DFT results

According to DFT-PBE, CsSn2Ta3O10 in Amm2 has a calculated energy band gap of 1.9 eV.
According to DFT-PBEsol, Sc2InC in P63/mmc has a volume of 18 Å3/atom.
In the lab, SbF3 (Ama2) shows a volume of 16.76 Å³/atom (diffraction). According to HSE06+D3, SbF3 in Ama2 has a volume of 16 Å3/atom.
According to DFT-r2SCAN, BaBiPoTe2 in P4/nmm has a solar absorptivity of a planar surface of 35 %, a −ε1/ε2 at 633 nm of 0.97, an optical reflectivity at a wavelength of 633 nm of 67 % and a T_vis (daylight, 10 nm thick film) of 69 %.
At the DFT-HSE06 level, Pb2SnF6 in Cmcm shows a calculated energy band gap of 4.6 eV.
According to DFT-r2SCAN, Li4MnRh6P6 in Im-3m has a density of 6.32 g cm⁻³, an energy relative to competing phases of 109 meV/atom, a cohesive energy (E_coh) of 4.42 eV atom⁻¹ and a DOS at EF of 0.21 per eV per atom.
According to r²SCAN+rVV10, BaCuSbF in P4/nmm has a volume of 22 Å3/atom.
According to an independent-particle absorption spectrum (r²SCAN, shifted to HSE06's gap), K2Na2BeP2 in R-3m (gap: HSE06, wavelength: 589, thickness: 500) has a calculated offset of the absorption edge above Eg of 0.68 eV, a spread in the absorption edge across light polarizations of 0.62 eV, an abs. coeff. (589 nm) of 0.14 per μm and a photovoltaic efficiency limit for an absorber thickness of 500 nm of 12.0 %.